Calculated properties

SnSi4C5 (P3m1), -0.8% biaxial strain in the (0001) plane; GFN1-xTB (tight binding); lowest optical phonon at the zone centre (negative if imaginary): 88.48 cm⁻¹
monoclinic La₂SO₆ (C2/c, monoclinic), (010) plane strained biaxially by -0.8%; DFT (PBE); mean electron mass: 2.00 electron masses
tetragonal Cu₂ZnSnO₄ (P4mm, tetragonal), at 2 GPa; r2SCAN+D3(BJ); calculated band gap: 0.00 eV
AuPF4 (Cmmm); r2SCAN+D3(BJ); density: 5.589 g/cm³; lattice constant a: 7.876 Å; lattice constant b: 8.673 Å; lattice constant c: 2.644 Å
cubic NiZr (Pm-3m, cubic); DFT (PBEsol); energy of formation: -0.35 eV per atom [expt.: NiZr (Cmcm): formation enthalpy -101 kJ/mol (give or take 0.016, by direct synthesis calorimetry)]
ordered Hf₀.₅Ti₀.₅SSe, two-dimensional structure, +1.6% in-plane biaxial strain; HSE03; electron affinity: 5.30 eV
Sr2ZnN2 (I4/mmm), +2% biaxial strain in the (100) plane; GW (G0W0 from PBE); calculated smallest direct gap: 1.420 eV
rhombohedral LaSb₂AlO₆ (R3, rhombohedral), at 7.5 GPa; DFT (PBEsol); lattice constant a: 5.771 Å; lattice constant c: 13.27 Å; density: 6.579 g/cm³; mean distance to the nearest neighbour: 2.012 Å